* monoclinic O3 W1 (space group C2, #5): r²SCAN magnetization M 0.00 μB/atom
* SrZnOTe (space group R3m), carriers: holes: PBEsol, with the gap widened to HSE06's high-frequency dielectric constant with the band gap corrected to the HSE06 value 5.4, static dielectric constant with the band gap corrected to the HSE06 value 11.1
* triclinic ordered SbBr2.5Cl0.5 (space group P1, #1), (10-1) slab: r2SCAN+rVV10 surface energy per unit area 0.11 J/m2
* hexagonal Bi2 Rh3 Y1 (space group P6/mmm, #191): rev-vdW-DF2 volume per atom 21.8 Å³ per atom
* trigonal F3 N1 O1 (space group P-3m1, #164): r2SCAN+rVV10 enthalpy of formation -0.59 eV per atom
* tetragonal Bi2 Cl3 La1 O3 (space group P4/nmm, #129): HSE volume per atom 19.6 Å³ per atom
* monoclinic Al2 Cr1 O12 V3 (space group C2/m, #12): r2SCAN+U (remark: the magnetic order is undecided) energy of the lowest non-ferromagnetic order relative to the ferromagnetic state 0.0 meV per magnetic atom
* monoclinic O5 V2 (space group C2/m, #12): r2SCAN+U enthalpy of formation -2.26 eV per atom; vs measured: O5 V2 (Pmmn): formation enthalpy = -2.31 eV/atom (298 K)
* monoclinic ordered In0.5Ga1.5O3 (space group Cm, #8): HSE calculated lowest direct bandgap 3.76 eV, calculated Eg (with SOC) 3.72 eV, ρ 6.11 g/cc, signed distance to the hull of all other phases (positive above) 23 meV atom⁻¹; vs measured: In0.5Ga1.5O3 (alloy): band gap = 4.55 eV (film); In0.5Ga1.5O3 (alloy, monoclinic beta-Ga2O3 type (dominant), C2/m): band gap = 4.55 eV (film)
* trigonal Mo1 S6 W2 (space group P3m1, #156), temperature: 300: Boltzmann equation in r2SCAN+rVV10 average lattice thermal conductivity at 300 K (r2SCAN+rVV10) 103.6 W m⁻¹ K⁻¹, r2SCAN BTE mode-averaged phonon linewidth normalized by frequency at 300 K 0.16 %, off-diagonal share of the lattice thermal conductivity at 300 K from r2SCAN Boltzmann transport 0.05 %
* hexagonal ordered W0.75Mo0.25Te2 (space group P63/mmc, #194): HSE calculated bandgap 1.40 eV
* half-Heusler TiNiGe, temperature: 300, grain: 20: Boltzmann equation in r2SCAN+rVV10 isotropic average of the lattice thermal conductivity tensor at 300 K (Boltzmann transport, r2SCAN meta-GGA) 26.83 W m⁻¹ K⁻¹, worst-direction phonon thermal conductivity kph at 300 K (Boltzmann transport, r2SCAN) 26.83 W m⁻¹ K⁻¹, ratio of largest to smallest principal lattice thermal conductivity at 300 K from the phonon Boltzmann equation at the r²SCAN level 1.00, r2SCAN BTE mode-averaged phonon linewidth normalized by frequency at 300 K 0.31 %, off-diagonal share of the lattice thermal conductivity at 300 K from r2SCAN Boltzmann transport 0.29 %, average κ_lat (r2SCAN+vdW, 300 K, grain size 20 nm) 8.21 W m⁻¹ K⁻¹